First-principles data

When hexagonal O9 Sr3 V2 W1 (#194) is calculated with DFT-r2SCAN, the max. atomic spin moment ms is 1.680 μB.

We ran PBE+U on orthorhombic F7 Fe1 Hf1 K1 (#63) and found that its max. atomic spin moment ms is 3.800 μB.

When trigonal Al1 Cu1 F6 Mn1 (#163) is calculated with PBE+U, the max. atomic spin moment ms is 4.700 μB.

When a 2D slab of VOBr (vanadium(III) oxybromide) (under an in-plane biaxial strain of -0.75%) is calculated with DFT-HSE06, the max. atomic spin moment ms is 1.883 μB.

We ran AM05+U on rhombohedral Cr1 O3 V1 (#161) and found that its max. atomic spin moment ms is 2.819 μB.

When tetragonal Ca1 O6 Pb1 V2 (#123) is calculated with DFT-PBEsol (remark: doubtful), the max. atomic spin moment ms is 0.338 μB.

As measured, Ba2NiMoO6 (Fm-3m) has an ordered moment of 2.04 μB (for Ni, neutron powder diffraction). We ran AM05 on double perovskite Ba2NiMoO6 and found that its max. atomic spin moment ms is 1.539 μB.

Experiment gives Ca2FeMoO6 (P21/c) an ordered moment of 4 μB (for Fe, neutron diffraction). We ran DFT-r2SCAN on double perovskite Ca2FeMoO6 and found that its max. atomic spin moment ms is 3.710 μB.

Experimentally, VOCl (Pmmn) has an ordered moment of 1.3 μB (for V, 2 K, neutron powder diffraction). When orthorhombic VOCl (vanadium(III) oxychloride) (#59) is calculated with DFT-HSE06, the max. atomic spin moment ms is 1.879 μB.

We ran DFT (LDA) on Cd2MnO4 (Fmmm) (at 2.5 GPa) and found that its max. atomic spin moment ms is 2.582 μB.

In the lab, unstrained NiF2 (rutile, P42/mnm) shows an ordered moment of 2 μB (for Ni). We ran RPBE on tetragonal NiF2 (nickel(II) fluoride) (#136) (using the VF2 cell parameters) and found that its max. atomic spin moment ms is 1.738 μB.

We ran RPBE on monoclinic F6 Fe1 K2 Mg1 (#12) and found that its max. atomic spin moment ms is 3.424 μB.

In the lab, FeAs (MnP type, Pnma) at ambient pressure shows an ordered moment of 0.5 μB (for Fe, double-helical magnetic order). When MnP-type iron arsenide (#62) (pressure: 20 GPa) is calculated with DFT-PBE, the max. atomic spin moment ms is 0.782 μB.

When orthorhombic MnSiN2 (manganese silicon nitride) (#33) ((001) biaxial strain, ε∥ = +3.6%, ε⊥ = 0) is calculated with DFT-r2SCAN, the max. atomic spin moment ms is 3.906 μB.

When TiVO4 (I41md) is calculated with PBE+U, the max. atomic spin moment ms is 1.008 μB.

When trigonal Mn1 S5 Zn4 (#156) ([0001], [1-100] shear strain component = +4.5%) is calculated with DFT (LDA), the max. atomic spin moment ms is 4.437 μB.

When orthorhombic Cd1 F6 K1 Ni1 (#74) is calculated with PBE+U, the max. atomic spin moment ms is 1.060 μB.

When rhombohedral Cu1 Fe1 Hf2 O6 (#146) is calculated with PBE+U, the max. atomic spin moment ms is 4.270 μB.

When rhombohedral Al1 Fe1 O3 (#155) (pressure: 2 GPa) is calculated with DFT-PBEsol, the max. atomic spin moment ms is 3.357 μB.

We ran DFT-r2SCAN on trigonal Co1 F6 In1 Na1 (#150) and found that its max. atomic spin moment ms is 2.780 μB.

We ran DFT-PBEsol on MgVCrO4 (Imma) and found that its max. atomic spin moment ms is 2.644 μB.

When orthorhombic FeSe (Cmme) (+1.5% biaxial strain in the (001) plane) is calculated with r²SCAN+rVV10, the max. atomic spin moment ms is 2.937 μB.

When rhombohedral Mn2 Ni1 O6 Sn1 (#146) is calculated with DFT-PBE (remark: not the ground state), the max. atomic spin moment ms is 4.117 μB.

We ran PBE+U on YTlNi2F8 (I422) and found that its max. atomic spin moment ms is 1.840 μB.

We ran DFT-r2SCAN on orthorhombic Na2 O6 V1 W1 (#34) and found that its max. atomic spin moment ms is 0.980 μB.

We ran DFT-PBE on hexagonal C4 Co3 Hf1 (#176) and found that its max. atomic spin moment ms is 0.000 μB.

We ran DFT (LDA) on tetragonal Hf1 Nb1 O8 V1 Zr1 (#82) and found that its max. atomic spin moment ms is 1.561 μB.

We ran PBE+U on tetragonal Gd1 Ge2 Ir1 Ni1 (#129) and found that its max. atomic spin moment ms is 6.910 μB.

We ran DFT-PBE on trigonal Al1 Mn8 Nb2 V1 (#156) and found that its max. atomic spin moment ms is 0.990 μB.

We ran PBE+U on orthorhombic Ag1 O4 Tl1 V1 (#62) and found that its max. atomic spin moment ms is 0.000 μB.

We ran vdW-DF2 on La2FeAlO6 (Fm-3m) (at 2.5 GPa) and found that its max. atomic spin moment ms is 3.906 μB.

We ran DFT (LDA) on orthorhombic F6 Fe2 Li1 Na1 (#38) and found that its max. atomic spin moment ms is 3.638 μB.